With rev-vdW-DF2, we obtain for Tl2SrTe2 [R-3m] a mean atomic volume of 36.7 A^3/atom.
With r2SCAN+rVV10, we obtain for HfOS [P213] a mean atomic volume of 15.1 A^3/atom.
Calculations on Hf2Si2SbTe [P4/nmm] with r2SCAN+rVV10 yield a mean atomic volume of 20.8 A^3/atom.
Calculations on Li3Zn2Be2Al3S10 [Pna21] with r²SCAN yield a mean atomic volume of 18.5 A^3/atom.
With r2SCANh, we obtain for Y7Al16NbN24 [Pm] a mean atomic volume of 12.2 A^3/atom.
Calculations on Nd3Ni3Sb4 [I-43d] with r²SCAN yield a mean atomic volume of 22.4 A^3/atom.
With r²SCAN, we obtain for Zr2Ti2C3 [C2/m] a mean atomic volume of 13.4 A^3/atom.
Calculations on Li2Cu4Cd4ZnIn4GeSe16 [Pmm2] with r2SCAN+rVV10 yield a mean atomic volume of 24.8 A^3/atom.
With r²SCAN, we obtain for CoBe [Pm-3m] a mean atomic volume of 8.5 A^3/atom. Experimentally, it has a volume of 8.85 Å³/atom (diffraction).
With r2SCAN+rVV10, we obtain for NH4InSeS [P212121] a mean atomic volume of 15.2 A^3/atom.
With r²SCAN, we obtain for Sc5Zr7Ni8Cu4Sn12 [Cm] a mean atomic volume of 19.3 A^3/atom.
Calculations on MgAlSbSe [R3m] with r2SCAN+rVV10 yield a mean atomic volume of 27.9 A^3/atom.
Calculations on SrPdO3 [Pnma] with r2SCAN+rVV10 yield a mean atomic volume of 13.3 A^3/atom.
With r2SCAN+D4, we obtain for GeSi4As [I41/a] a mean atomic volume of 20.9 A^3/atom.
With r2SCAN+U, we obtain for NiVO4 [C2/c] a mean atomic volume of 11.2 A^3/atom.
Calculations on GaP6N11 [Cm] with r2SCAN+rVV10 yield a mean atomic volume of 9.9 A^3/atom.
With r²SCAN, we obtain for Th2GeC [R-3m] a mean atomic volume of 23.4 A^3/atom.
Calculations on YBi11W4Te4O42 [P1] with r2SCAN+U yield a mean atomic volume of 13.3 A^3/atom.
With r²SCAN, we obtain for SiB2O5 [Pna21] a mean atomic volume of 12.2 A^3/atom.
Calculations on RbHf3TiN5 [P21/m] with r²SCAN yield a mean atomic volume of 12.9 A^3/atom.
With r²SCAN, we obtain for CuGa5O8 [F-43m] a mean atomic volume of 10.3 A^3/atom.
Calculations on KSn2Ge3 [C2/m] with r²SCAN yield a mean atomic volume of 26.9 A^3/atom.
With r²SCAN, we obtain for Pt2Ga3 [P-3m1] a mean atomic volume of 16.4 A^3/atom. When it is measured, the volume is 15.95 Å³/atom (diffraction).
With r²SCAN, we obtain for Mg3HfTi5O3N6 [I4mm] a mean atomic volume of 9.8 A^3/atom.